First-principles data

- ZrMo<sub>2</sub>SnSe<sub>8</sub> (space group P2/m), at 4 GPa: r²SCAN+rVV10 length of lattice vector a 6.168 Å, lattice parameter b 3.545 Å, cell parameter along the c axis 11.75 Å, volumetric mass density 6.681 g cm⁻³, average distance from each atom to its closest neighbor 2.602 Å, d<sub>min</sub>(Mo–first shell) 2.564 Å
- KPuCO<sub>5</sub> (space group P6<sub>3</sub>/mmc): GGA-PBEsol length of lattice vector a 5.050 Å, cell parameter along the c axis 10.14 Å, volumetric mass density 5.564 g cm⁻³, average distance from each atom to its closest neighbor 1.695 Å; vs observed: a = 5.09, c = 9.83 Å
- ordered ZrI<sub>0.5</sub>Cl<sub>0.5</sub>Br<sub>2</sub> (space group Cm): HSE06+D3 length of lattice vector a 7.239 Å, lattice parameter b 12.03 Å, cell parameter along the c axis 6.287 Å, volumetric mass density 4.030 g cm⁻³, average distance from each atom to its closest neighbor 2.668 Å
- CaCoS2O8 (space group C2/m): HSE length of lattice vector a 8.086 Å, lattice parameter b 5.228 Å, cell parameter along the c axis 7.120 Å, volumetric mass density 3.216 g cm⁻³, average distance from each atom to its closest neighbor 1.582 Å, interaxial angle β in the conventional cell 92.44 degrees
- YBiO<sub>2</sub>Se (space group Cmcm), -1.2% biaxial strain in the (100) plane: HSE length of lattice vector a 5.476 Å, lattice parameter b 11.93 Å, cell parameter along the c axis 5.370 Å, volumetric mass density 7.741 g cm⁻³, average distance from each atom to its closest neighbor 2.445 Å, d<sub>min</sub>(O–first shell) 2.249 Å
- C<sub>2</sub>H<sub>6</sub>N<sub>10</sub>S<sub>2</sub> (space group P-1), +0.5% biaxial strain in the (001) plane: HSE06+D3 length of lattice vector a 5.464 Å, lattice parameter b 5.853 Å, cell parameter along the c axis 7.116 Å, volumetric mass density 1.808 g cm⁻³, average distance from each atom to its closest neighbor 1.249 Å, d<sub>min</sub>(C–first shell) 1.327 Å
- ZrNb<sub>3</sub>CrN<sub>5</sub> (space group R3m): r²SCAN length of lattice vector a 3.115 Å, cell parameter along the c axis 38.03 Å, volumetric mass density 7.669 g cm⁻³, average distance from each atom to its closest neighbor 2.173 Å
- defect chalcopyrite HgGa<sub>2</sub>Se<sub>4</sub>, +3% uniaxial strain along [001]: r²SCAN length of lattice vector a 5.744 Å, cell parameter along the c axis 11.17 Å, volumetric mass density 5.910 g cm⁻³, average distance from each atom to its closest neighbor 2.464 Å, d<sub>min</sub>(Hg–first shell) 2.675 Å, longest Hg–neighbour distance in the first coordination sphere 2.675 Å; vs observed: unstrained HgGa2Se4 (I-4): a = 5.693, c = 10.826 Å (X-ray diffraction); unstrained HgGa2Se4 (tetragonal, I-4): density = 6.185 g/cm³ (X-ray density)
- ordered Ga<sub>0.125</sub>Al<sub>0.875</sub>P<sub>0.25</sub>As<sub>0.75</sub> (space group Pm), -1% biaxial strain in the (100) plane: HSE length of lattice vector a 6.927 Å, lattice parameter b 3.937 Å, cell parameter along the c axis 13.05 Å, volumetric mass density 3.644 g cm⁻³, average distance from each atom to its closest neighbor 2.407 Å, d<sub>min</sub>(Ga–first shell) 2.396 Å
- Co<sub>3</sub>Pt<sub>2</sub>PdNi<sub>2</sub> (space group Pmmm), +2.4% uniaxial strain along [001]: r²SCAN length of lattice vector a 3.603 Å, lattice parameter b 3.678 Å, cell parameter along the c axis 7.693 Å, volumetric mass density 12.88 g cm⁻³, average distance from each atom to its closest neighbor 2.574 Å, d<sub>min</sub>(Pt–first shell) 2.572 Å
- N (space group Immm), at 1.5 GPa: HSE06+D3 length of lattice vector a 3.424 Å, lattice parameter b 4.418 Å, cell parameter along the c axis 4.610 Å, volumetric mass density 1.334 g cm⁻³, average distance from each atom to its closest neighbor 1.102 Å, d<sub>min</sub>(N–first shell) 1.102 Å; vs observed: N2 (solid) at ambient pressure: density = 1.027 g/cm³
- BaLaTi2N5 (space group P4/mmm): r²SCAN length of lattice vector a 3.976 Å, cell parameter along the c axis 8.140 Å, volumetric mass density 5.703 g cm⁻³, average distance from each atom to its closest neighbor 2.146 Å, d<sub>min</sub>(N–first shell) 1.904 Å, longest N–neighbour distance in the first coordination sphere 2.048 Å
- VNb<sub>2</sub>ZrSi<sub>4</sub> (space group Pmmm), at 12 GPa: r²SCAN length of lattice vector a 3.516 Å, lattice parameter b 4.445 Å, cell parameter along the c axis 7.462 Å, volumetric mass density 6.270 g cm⁻³, average distance from each atom to its closest neighbor 2.550 Å, mean distance between the zirconium site and the 12 closest atoms 2.762 Å
- C<sub>4</sub>H<sub>5</sub>F<sub>3</sub>O<sub>3</sub> (space group P-1), at 6 GPa: HSE06+D3 length of lattice vector a 5.562 Å, lattice parameter b 5.600 Å, cell parameter along the c axis 8.714 Å, volumetric mass density 2.240 g cm⁻³, average distance from each atom to its closest neighbor 1.168 Å
- Y<sub>4</sub>PtGa<sub>3</sub> (space group Imm2): r²SCAN length of lattice vector a 3.965 Å, lattice parameter b 4.340 Å, cell parameter along the c axis 21.80 Å, volumetric mass density 6.727 g cm⁻³, average distance from each atom to its closest neighbor 2.838 Å
- Cd<sub>6</sub>S<sub>3</sub>SeTe<sub>2</sub> (space group Cm): GGA-PBEsol length of lattice vector a 15.93 Å, lattice parameter b 4.318 Å, cell parameter along the c axis 10.27 Å, volumetric mass density 5.394 g cm⁻³, average distance from each atom to its closest neighbor 2.595 Å, interaxial angle β in the conventional cell 105.7 degrees
- AuAsF<sub>6</sub> (space group Fm-3m): r²SCAN length of lattice vector a 8.415 Å, volumetric mass density 4.301 g cm⁻³, average distance from each atom to its closest neighbor 1.841 Å
- TaPt<sub>6</sub>Pb (space group Amm2), -0.5% biaxial strain in the (100) plane: r²SCAN length of lattice vector a 8.046 Å, lattice parameter b 5.675 Å, cell parameter along the c axis 17.27 Å, volumetric mass density 19.70 g cm⁻³, average distance from each atom to its closest neighbor 2.744 Å, d<sub>min</sub>(Pt–first shell) 2.710 Å
- In<sub>2</sub>Si<sub>2</sub>O<sub>7</sub> (space group P2<sub>1</sub>/m), +0.75% uniaxial strain along [100]: r²SCAN length of lattice vector a 4.986 Å, lattice parameter b 7.682 Å, cell parameter along the c axis 7.217 Å, volumetric mass density 5.079 g cm⁻³, average distance from each atom to its closest neighbor 1.714 Å, d<sub>min</sub>(In–first shell) 2.131 Å; vs observed: unstrained In2Si2O7 (C2/m): density = 5112 kg/m³, or 5.112 g/cm³
- WNi<sub>7</sub> (space group Fm-3m): GGA-PBEsol length of lattice vector a 7.059 Å, volumetric mass density 11.23 g cm⁻³, average distance from each atom to its closest neighbor 2.496 Å
- ZrTaSnS<sub>6</sub> (space group Cm): r²SCAN+D3(BJ) length of lattice vector a 13.28 Å, lattice parameter b 3.558 Å, cell parameter along the c axis 8.619 Å, volumetric mass density 4.907 g cm⁻³, average distance from each atom to its closest neighbor 2.497 Å, interaxial angle β in the conventional cell 104.2 degrees
- Ir3Rh3Pt2Al8 (space group Fmm2), Fmm2 order with 57% unlike pairs: r²SCAN length of lattice vector a 6.475 Å, lattice parameter b 8.203 Å, cell parameter along the c axis 16.40 Å, volumetric mass density 11.37 g cm⁻³, average distance from each atom to its closest neighbor 2.590 Å
- C<sub>10</sub>H<sub>2</sub>I<sub>2</sub>O<sub>2</sub>S<sub>2</sub> (space group P2<sub>1</sub>/c): r²SCAN+D3(BJ) length of lattice vector a 4.168 Å, lattice parameter b 6.621 Å, cell parameter along the c axis 21.50 Å, volumetric mass density 2.686 g cm⁻³, average distance from each atom to its closest neighbor 1.394 Å, interaxial angle β in the conventional cell 100.3 degrees; vs observed: a = 4.168, b = 6.676 Å (single crystal, 93.1 K, single-crystal X-ray diffraction, on the paper's own axes)
- Sc<sub>3</sub>Zn<sub>4</sub>Si<sub>4</sub> (space group Immm), -3.6% uniaxial strain along [010]: r²SCAN length of lattice vector a 4.047 Å, lattice parameter b 6.312 Å, cell parameter along the c axis 13.80 Å, volumetric mass density 4.792 g cm⁻³, average distance from each atom to its closest neighbor 2.523 Å, d<sub>min</sub>(Zn–first shell) 2.389 Å
- Co<sub>2</sub>Ga<sub>2</sub>Ge (space group P-3m1), -1% biaxial strain in the (0001) plane: r²SCAN length of lattice vector a 3.912 Å, cell parameter along the c axis 4.941 Å, volumetric mass density 8.365 g cm⁻³, average distance from each atom to its closest neighbor 2.394 Å, d<sub>min</sub>(Ge–first shell) 2.360 Å, longest Ge–neighbour distance in the first coordination sphere 2.360 Å
- BAl<sub>6</sub>P<sub>2</sub>As<sub>5</sub> (space group Imm2), +1% biaxial strain in the (001) plane: r²SCAN length of lattice vector a 3.900 Å, lattice parameter b 3.909 Å, cell parameter along the c axis 38.67 Å, volumetric mass density 3.433 g cm⁻³, average distance from each atom to its closest neighbor 2.377 Å, d<sub>min</sub>(Al–first shell) 2.374 Å
- VTe2 (space group P63mc): rev-vdW-DF2 length of lattice vector a 3.583 Å, cell parameter along the c axis 13.57 Å, volumetric mass density 6.738 g cm⁻³, average distance from each atom to its closest neighbor 2.695 Å, d<sub>min</sub>(Te–first shell) 2.694 Å, longest Te–neighbour distance in the first coordination sphere 2.697 Å
- CaTi2O4 (space group Cmcm), -0.5% biaxial strain in the (001) plane: r²SCAN length of lattice vector a 3.065 Å, lattice parameter b 9.678 Å, cell parameter along the c axis 10.09 Å, volumetric mass density 4.433 g cm⁻³, average distance from each atom to its closest neighbor 2.047 Å, d<sub>min</sub>(Ti–first shell) 1.967 Å; vs observed: CaTi2O4 (Cmcm): a = 3.136, b = 9.727, c = 9.976 Å (diffraction, on the paper's own axes)
- La<sub>3</sub>Ru<sub>2</sub>Ge<sub>3</sub> (space group C2/m), -1% biaxial strain in the (010) plane: r²SCAN length of lattice vector a 16.15 Å, lattice parameter b 4.515 Å, cell parameter along the c axis 5.202 Å, volumetric mass density 7.470 g cm⁻³, average distance from each atom to its closest neighbor 2.710 Å, d<sub>min</sub>(Ge–first shell) 2.441 Å
- RhTeBr (space group P3m1): r²SCAN+rVV10 length of lattice vector a 3.740 Å, cell parameter along the c axis 6.242 Å, volumetric mass density 6.816 g cm⁻³, average distance from each atom to its closest neighbor 2.604 Å
- TaPt<sub>2</sub>Se<sub>3</sub>Te<sub>3</sub> (space group Cm), at 4 GPa: r²SCAN+rVV10 length of lattice vector a 18.83 Å, lattice parameter b 3.735 Å, cell parameter along the c axis 5.822 Å, volumetric mass density 9.664 g cm⁻³, average distance from each atom to its closest neighbor 2.556 Å
- Ge5Si2 (space group R3m), at 3 GPa: r²SCAN length of lattice vector a 3.915 Å, cell parameter along the c axis 67.07 Å, volumetric mass density 4.694 g cm⁻³, average distance from each atom to its closest neighbor 2.385 Å, d<sub>min</sub>(Ge–first shell) 2.369 Å, longest Ge–neighbour distance in the first coordination sphere 2.429 Å